First-principles data

Formula; Space group; Case; Functional; Remark; Result; measured
NbPt2; Fd-3m; on the lattice of NbCo2; optB86b-vdW; -; D(E) averaged from about 0.2 eV below to about 0.2 eV above EF 0.774 states/eV per atom; -
zhangpeishanite (BaFCl); -; -; r²SCAN; -; low-frequency dielectric constant 8.3; -
MoAl2; #65; -; PBEsol; -; "D(E) averaged from about 0.2 eV below to about 0.2 eV above EF 0.698 states/eV per atom; G_Hill 79.78 GPa; polycrystalline Young's modulus (Hill) 203.6 GPa; orientationally averaged unscreened plasma frequency 3.470 eV; direction-averaged ρλ 14.59 10⁻¹⁶ Ω m²; VRH Poisson's ratio 0.276"; -
Ru3As7P5; P1; +3% uniaxial strain along [010]; r²SCAN; doubtful; "direction-averaged optical dielectric constant 17.91; n∞ (orientational average) 4.232"; -
TiW; #11; -; TM; -; "D(E) averaged from about 0.2 eV below to about 0.2 eV above EF 1.161 states/eV per atom; average electron speed at the Fermi level 3.200 10⁵ m/s"; -
Cs2LiAlCl6; #225; -; SCAN; doubtful: it includes the strain energy of another functional's geometry; ΔEf -2.11 eV/atom; -
Ta3WO6; #146; -; PET-MAD-S 1.6 (machine-learned potential); -; "G_Hill 98.53 GPa; polycrystalline Young's modulus (Hill) 259.2 GPa; C11 322.8 GPa; C12 171.9 GPa; C13 168.7 GPa; C33 471.2 GPa"; -
ordered In0.5Al1.5Ru; #123; -; r2SCAN+rVV10; -; D(E) averaged from about 0.2 eV below to about 0.2 eV above EF 0.199 states/eV per atom; -
In4GaAs3Sb2; R3m; +0.5% biaxial strain in the (11-20) plane; r²SCAN; -; "c-axis length 54.22 Å; density ρ 5.486 g/cc; average nearest-neighbour interatomic distance 2.658 Å; smallest first-neighbour distance of indium 2.638 Å; distance from indium to the furthest atom in its first coordination sphere 2.838 Å; lattice strain Δd/d0 of the (11-20) planes -0.454 %"; -
Na2Cd2SSe2; #12; -; r²SCAN; -; me* 0.21 m₀; -
InAl3P3Sb; #25; -; SG4; -; compression modulus 73 GPa; -
HfTiSi; #139; -; MACE-MPA-0 (machine-learned potential); -; "C44 98.48 GPa; VRH Poisson's ratio 0.280"; -
KH2PO3S; Cm; -; PBEsol; -; computed smallest valence-to-conduction band gap at the same k-point 4.687 eV; -
Ti4Cd3; P6/mmm; -; PBEsol; -; lowest optical-branch frequency at the BZ center (negative for an imaginary mode) 64.57 cm^-1; -
BaPtN; #131; -; MACE-MPA-0 (machine-learned potential); -; ΔEf -0.57 eV/atom; -
Pt2InF8; #12; (010) plane strained biaxially by +1%; HSE06; -; D(E) averaged from about 0.4 eV below to about 0.4 eV above EF 0.161 states/eV per atom; -
CuAl2Se3I; #8; at 2 gigapascals; v2-sregTM; -; computed smallest valence-to-conduction band gap at the same k-point 1.575 eV; -
KN3; #166; -; LDA; without LO-TO splitting; highest Γ-point phonon frequency 2131 cm^-1; KN3 (I4/mcm): highest zone-centre phonon 2002 cm⁻¹ (infrared)
ZnCuSi; #216; lattice parameters set to AuCuSi values; PBEsol; -; room-temperature resistivity 8.0 μΩ-cm; -
HfTiNS; #160; -; PBEsol; without LO-TO splitting; highest Γ-point phonon frequency 516 cm^-1; -
SrMgAgBi; F-43m; -; PBEsol; -; "longitudinal wave speed cL in a polycrystal 2.767 km/s; transverse sound velocity vt of the polycrystalline aggregate 1.056 km/s; Debye temperature from elastic constants 119.8 K"; -
Ga3AlAs2Sb2; Cmm2; -; PET-OMAD-S (machine-learned potential); without LO-TO splitting; highest Γ-point phonon frequency 326 cm^-1; -
RbAuC2; P4/mmm; -; PET-OMat-S+D3(BJ) (machine-learned potential); -; volume per atom 26.3 Å^3/atom; -
Cs2SrCaCl6; #225; -; PBEsol; -; volume per atom 32.9 Å^3/atom; -